Simulation summary

DD-r²SCANH gives triclinic C4H8N2O2Se in P-1, no. 2 (ε_biax = +1% in the (010) plane) a calculated band gap of 4.90 eV. HSE12 gives trigonal Zr2Hf2S7Se in P3m1, no. 156 a calculated band gap of 1.42 eV. PBEsol+D3 gives rutile stannic oxide (sheared by +1.5% between the [110] and [001] axes) a calculated band gap of 0.40 eV. Experiment gives unstrained SnO2 (P42/mnm) a band gap of 3.6 eV (300 K, optical). HISS predicts that Mg2Ge3 in C2/m has a calculated band gap of 0.00 eV. DFT-LDA predicts that monoclinic ordered Ga0.8Al0.2Sb in Cm, no. 8 (ε_biax = -1.6% in the (11-20) plane) has a calculated band gap of 0.25 eV. When Ga0.8Al0.2Sb (alloy, F-43m) is measured, the band gap is 0.94 eV (300 K, cast ingot, p-type 8.6e17 to 2.8e18 cm-3, optical). HSE06 hybrid DFT gives rock-salt niobium mononitride (at the lattice parameters of HfN) a calculated band gap of 0.00 eV. Experiment gives unstrained NbN (δ, cubic, Fm-3m) a band gap of 0 eV (a metal, no gap). RS-DDH predicts that cubic selenium hexafluoride in Im-3m, no. 229 (6 GPa) has a calculated band gap of 10.24 eV. DFT (PBEsol) predicts that cubic RhPt3 intermetallic in Pm-3m, no. 221 has a calculated band gap of 0.00 eV.